| formula | symmetry | system | functional | remark | result | experimental value |
|---|---|---|---|---|---|---|
| RuBe₄(150) slab | Cmcm, No. 63 | - | PBEsol | - | surface energy per unit area 2.31 J/m^2 | - |
| Sm₃CuSiS₇ | P6₃, No. 173 | - | r²SCAN+rVV10 | - | ΔEf -1.83 eV atom⁻¹ | - |
| Ti₄O₃N | Pm-3m, No. 221 | - | r2SCAN | - | reflectance contrast between polarisations at 633 nm 0 points; a* − b* -4.9 | - |
| HfTiO4 | P21212 | - | HSE06 | - | ΔEf -3.37 eV atom⁻¹ | HfTiO4 (orthorhombic alpha-PbO2 type, disordered, Pbcn): formation enthalpy = -2034 kJ/mol (powder, 298 K, oxide-melt solution calorimetry with tabulated oxide enthalpies) |
| Na2ZnSi3O8 | P21 | - | HSE06 | - | static dielectric constant 7.0 | - |
| Ca₃Ga₄O₉ | Cmm2, No. 35 | - | r2SCAN | - | thermal-conductivity-weighted median phonon mean free path at 300 K from r2SCAN BTE calculations 13.9 nm; four-phonon contribution to the total scattering rate of heat-carrying phonons at 300 K (BTE, r2SCAN) 18.3 % | - |
| Sc₅Sn₄ | Cmce, No. 64 | - | r2SCAN | - | total magnetic moment per atom 0.00 μB/atom | - |
| MgSiAsP | I2₁2₁2₁, No. 24 | - | HSE06 | - | calculated min. direct gap 1.89 eV | - |
| barium selenate (BaSeO₄) | Pnma, No. 62 | - | r²SCAN+rVV10 | - | average volume per atom 15.5 Å³/atom | volume = 15.63 Å³/atom (293 K, diffraction) |
| BaSiN2 | Cmce | - | HSE06 | - | calculated min. direct gap 4.28 eV; bandgap calculated with spin–orbit coupling (SOC) 4.12 eV | band gap = 4.1 eV (powder, diffuse reflectance) |
| CaPtGe | Pnma, No. 62 | - | Ziman's formula (on r²SCAN's electron-phonon coupling, with PBEsol's spin-orbit correction) | - | (1/ρ)(dρ/dT) of the phonon-limited resistivity at 300 K in r2SCAN with any SOC correction 0.352 % per K | - |
| Al₃CrO₆ | R3, No. 146 | - | r²SCAN+U | - | Λ50 (r2SCAN+U phonon BTE, 300 K) 69.2 nm; Γ_4ph/Γ_total of heat-carrying phonons at 300 K (r2SCAN+U, BTE) 2.3 % | - |
| ScInTe3 | R3m | - | r²SCAN+rVV10 | - | ΔEf -0.92 eV atom⁻¹ | - |
| Gd₂H₄S | R-3m, No. 166 | - | Boltzmann equation in the hybrid HSE06 | without scattering by spins | HSE06 Boltzmann-transport lattice thermal conductivity anisotropy (highest/lowest direction) at 300 K 1.41; HSE06 lattice thermal conductivity along the least conductive direction at 300 K 12.52 W m-1 K-1; average lattice thermal conductivity at 300 K from the Boltzmann transport equation (HSE06) 15.94 W m-1 K-1 | - |
| Sr₄Cu₂O₇ | Cmmm, No. 65 | - | r²SCAN+U | - | total magnetic moment per atom 0.00 μB/atom | - |
| NaLiZnS₂ | P3m1, No. 156 | - | r²SCAN+rVV10 | - | lattice thermal conductivity along the most conductive direction at 300 K (BTE, r2SCAN) 4.46 W m-1 K-1; κL/κL,bulk for 50 nm grains at 300 K (r2SCAN+vdW) 62.8 % | - |
| digallium tritelluride (Ga₂Te₃) | Cc, No. 9 | - | DD-RSH-CAM with spin-orbit coupling | - | calculated band gap 1.34 eV | Ga2Te3 (F-43m): band gap = 1.3 eV |
| Mn5B6 | Cmmm | (101) surface | r2SCAN | - | E_vac − EF 4.81 eV | - |
| Zr₃InC₄ | Pm-3m, No. 221 | - | r2SCAN | - | bulk elastic modulus 206 GPa | - |
| Mg₂Te₃O₈ | C2/c, No. 15 | - | a photodiode's simulation (drift-diffusion, with HSE06's gap and AMSET on r²SCAN's bands) | - | photodiode f_3dB 1.42 GHz; bandwidth-efficiency product 1.42 GHz; saturation current density J_sat 239.6 A/cm²; quantum efficiency η at λ = 193 nm 100 % | - |
| Mg₃SeS₂ | Cc, No. 9 | - | r2SCAN | - | total magnetic moment per atom 0.00 μB/atom | - |
| YRuO₄ | P2₁/c, No. 14 | - | r2SCAN | - | crystallographic density Dx 5.88 g/cm³; signed distance to the hull of all other phases (positive above) -33 meV atom⁻¹; cohesive energy 5.93 eV atom⁻¹ | - |
| AlHf₃N₄ | Pm-3m, No. 221 | - | r2SCAN | - | bulk elastic modulus 256 GPa | - |
| CaMg₄Ir | Pmma, No. 51 | - | r2SCAN | - | average volume per atom 23.1 Å³/atom | - |
| Co2Te3O8 | C2/c | - | r²SCAN+U | - | bulk elastic modulus 53 GPa | bulk modulus = 40 GPa (powder, synchrotron X-ray diffraction in neon) |
| Y₄ZrN₅ | I4/mmm, No. 139 | - | r2SCAN | - | modulus of rigidity 137 GPa; modulus of elasticity 329 GPa | - |
| RbMn₆O₁₂ | P-1, No. 2 | - | r2SCAN | the magnetic order is undecided | total magnetic moment per atom 0.21 μB/atom | - |
| kesterite CZGS | I-4, No. 82 | - | Boltzmann equation in r²SCAN | - | wave-like tunneling fraction of the lattice thermal conductivity at 300 K from the Boltzmann transport equation with r2SCAN 1.72 %; anisotropy factor κ_lat(max)/κ_lat(min) at T = 300 K from the BTE with the r2SCAN meta-GGA 1.02; lowest principal lattice thermal conductivity at 300 K from the phonon Boltzmann equation with r2SCAN force constants 8.15 W m-1 K-1; mean relative phonon linewidth at 300 K (BTE, r2SCAN) 2.90 %; average κL at 300 K (BTE, r2SCAN) 8.24 W m-1 K-1 | - |
| Sr2ZnO3 | C2/c | - | r2SCAN | - | crystallographic density Dx 5.30 g/cm³; signed distance to the hull of all other phases (positive above) 10 meV atom⁻¹; cohesive energy 4.79 eV atom⁻¹ | - |
| BaGa₄O₇ | C2/c, No. 15 | - | HSE06 | - | calculated min. direct gap 4.25 eV; crystallographic density Dx 4.85 g/cm³; signed distance to the hull of all other phases (positive above) -8 meV atom⁻¹ | - |
| Rb2CdSnTe4 | I-42m | - | r2SCAN | - | crystallographic density Dx 5.06 g/cm³; signed distance to the hull of all other phases (positive above) -26 meV atom⁻¹; cohesive energy 2.66 eV atom⁻¹ | - |
| TeSe₂ | C2, No. 5 | - | r²SCAN+rVV10 | - | total magnetic moment per atom 0.00 μB/atom | - |